Computed values

compound & space group & system & method & remark & result & experiment \\
\hline
PdS & P63/mmc & +2% biaxial strain in the (0001) plane, other dimensions held & MACE-MPA-0 (machine-learned potential) & - & strain energy 7.948 meV atom⁻¹; direction-averaged in-plane stress σ_ip (positive for tension) 3.785 GPa & - \\
CdSnZn₂Te₄ & No. 82 & - & HSE06 hybrid DFT & - & calculated E_g (direct) 1.850 eV & - \\
ZnY & No. 221 & constrained to the MgY lattice & PET-OMat-S (machine-learned potential) & without LO-TO splitting & highest-frequency Γ mode without LO–TO splitting 90 cm-1 & - \\
Cu2AsCl & P3m1 & at 1.5 GPa & r2SCAN meta-GGA & - & density of states within about 0.2 eV of the Fermi energy 0.391 states/eV per atom; mean magnitude of the group velocity on the Fermi surface 4.797 10⁵ m/s & - \\
UNi2Si2 & P4/nmm & - & MACE-MPA-0 (machine-learned potential) & not the ground state & lowest optical phonon frequency at Γ (imaginary shown as negative) 61.69 cm-1 & - \\
WHfS2Te2 & P-3m1 & - & r2SCAN meta-GGA & - & density of states within about 0.4 eV of the Fermi energy 0.451 states/eV per atom & - \\
YScTl₂Te₄ & No. 10 & - & PET-OMAD-S (machine-learned potential) & - & atomic volume 31 Å3/atom & - \\
La3SnN2 & I4/mmm & at 3 GPa & BEEF-vdW & - & density of states within about 0.2 eV of the Fermi energy 0.564 states/eV per atom & - \\
C₇H₇NO₂S₄ & No. 14 & P = 2 GPa & MGGAC & doubtful & orientationally averaged effective hole mass (harmonic average) 4.535 m_0 & - \\
LiZnSeH & No. 166 & - & DFT-LDA & doubtful: it relaxed to a cell whose proportions differ from the given one's by over 8% & ΔH_f -0.6 eV/atom & - \\
CdSbTe₂Cl & No. 12 & - & HSE06 hybrid DFT & - & ΔH_f -0.5 eV/atom & - \\
Mg₄SnSiO₈ & No. 156 & - & BLYP+D3 & - & ΔH_f -2.7 eV/atom & - \\
Zr3CrAl2C2 & P3m1 & - & HSE06 hybrid DFT & doubtful & atomic volume 16 Å3/atom & - \\
V7Cu & I4/mmm & - & r2SCAN meta-GGA & - & a-axis length 4.174 Å; length of lattice vector c 11.98 Å; mass density 6.686 g/cm^3; average nearest-neighbor distance 2.533 Å & - \\
Ga₂Al₂N₃P & No. 160 & - & PET-MAD-S 1.6 (machine-learned potential) & - & atomic volume 13 Å3/atom & - \\
Ti₃Ru₅ & No. 123 & - & r2SCAN meta-GGA & - & elastic stiffness constant C33 398.8 GPa; elastic stiffness constant C44 103.9 GPa; Voigt-Reuss-Hill Poisson ratio ν_VRH 0.300; longitudinal acoustic velocity (polycrystalline average) 6.438 km/s; aggregate shear-wave velocity V_S 3.442 km/s; Debye temperature derived from elastic moduli 471.4 K & - \\
SrCd2H6 & C2/m & - & HSE06 hybrid DFT & - & calculated energy gap 2.6 eV & - \\
WPt₂S₄Se₂ & No. 156 & - & r²SCAN+rVV10 & - & R(589 nm) 39.10 %; n at 589 nm 3.464; 589 nm extinction coefficient 1.681; n at 193 nm 2.258; 193 nm extinction coefficient 1.711 & - \\
Mo2FeTe4 & P-1 & - & GGA-PBEsol & without LO-TO splitting & highest-frequency Γ mode without LO–TO splitting 305 cm-1 & - \\
Mg₆BiSbN & No. 216 & +2% (001) biaxial strain & SG4 & - & calculated energy gap 0.0 eV & - \\
ZnFeO2 & Pmmm & - & GGA-PBEsol & - & calculated energy gap 0.0 eV & - \\
PdAg2Se & Cmcm & - & r2SCAN meta-GGA & - & mass density 8.979 g/cm^3; average nearest-neighbor distance 2.551 Å; a-axis length 8.158 Å; lattice parameter b 6.230 Å; length of lattice vector c 5.838 Å; average distance from the Se site to its 6 nearest neighbors 2.634 Å & - \\
CaY₃Al₈ & No. 160 & - & MACE-MPA-0 (machine-learned potential) & - & shear modulus (VRH average) 49.94 GPa; VRH Young's modulus 120.8 GPa; elastic stiffness constant C11 134.8 GPa; elastic stiffness constant C12 35.20 GPa; elastic stiffness constant C13 37.56 GPa; elastic stiffness constant C33 132.8 GPa & - \\
Ni₃GeSe₂ & No. 194 & - & DFT-LDA & doubtful: it includes the strain energy of another functional's geometry & ΔH_f -0.2 eV/atom & - \\
pyrite PtN₂ & - & -1% (111) biaxial strain & N12 & - & atomic volume 9 Å3/atom & - \\
La₂FeRu₂Ni & No. 12 & - & r2SCAN meta-GGA & - & ΔH_f -0.2 eV/atom & - \\
Fe₆PdPt₃Ni₄ & No. 1 & - & r2SCAN meta-GGA & - & atomic volume 13 Å3/atom & - \\
MgScInSiO₆ & No. 146 & constrained to the MgAlInSiO₆ lattice & vdW-DF-cx & doubtful & orientationally averaged effective hole mass (harmonic average) 2.923 m_0 & - \\
orthorhombic BaSi₂ & No. 62 & P = 6 GPa & sX-LDA & - & calculated E_g (direct) 0.873 eV & BaSi2 (Pnma): smallest direct gap 1.39 eV (film, 500 nm, 295 K, direct absorption edge from photocurrent spectrum) \\
YZrTiNi₉ & No. 160 & -2% (0001) biaxial strain & r2SCAN meta-GGA & - & a-axis length 4.704 Å; length of lattice vector c 23.82 Å; mass density 8.252 g/cm^3; average nearest-neighbor distance 2.440 Å; shortest Ti–X distance (X in the first shell) 2.642 Å; longest center-to-vertex distance in the Ti coordination polyhedron 3.228 Å & - \\
Ti5Te4 & I4/m & - & TM & - & density of states within about 0.2 eV of the Fermi energy 1.096 states/eV per atom & - \\
ReAgF₆ & No. 148 & - & DFT-LDA & - & magnetization M 0.2 μB per atom & - \\